Calculated properties

Mg4CdS4Te in I4/m; PBEsol; electron effective mass: 0.33 m_e
Cd3ZnS2Te2 in Pmm2; PET-MAD-S 1.6 (machine-learned potential); bulk modulus B_0: 50 GPa
C16H10ZnN4O2 in P-1; rVV10 (remark: doubtful); unit-cell parameter a: 4.002 Å; lattice constant b: 8.179 Å; c lattice constant: 10.35 Å; mean bond length between the Zn site and its 2 nearest neighbours: 1.937 Å
Na6CdSn2 in C2/m, -2% biaxial strain in the (100) plane; AM05; electronic DOS in a window of about ±0.2 eV centered on the Fermi energy: 0.168 states/eV per atom
intermetallic NbIr2Ni in Cmcm; PBEsol; density: 16.08 g/cm3; mean nearest-neighbour distance: 2.645 Å; unit-cell parameter a: 5.473 Å; lattice constant b: 9.317 Å; c lattice constant: 4.342 Å; mean bond length between the Ni site and its 12 nearest neighbours: 2.686 Å
1T-hafnium diselenide, sheared by +3.38% between the [11-20] and [1-100] axes; ωB97X; computed E_g^dir: 6.255 eV; vs measured: unstrained HfSe2 (1T, P-3m1): smallest direct gap 2.02 eV (reflectivity)
intermetallic FePd2Rh in I-4m2; r2SCAN; net magnetic moment μ: 1.20 μB per atom
YGaSnSi (yttrium gallium tin silicide) in P4/mmm, ε_biax = +1% in the (110) plane; HSE06; computed VBM–CBM gap: 0.00 eV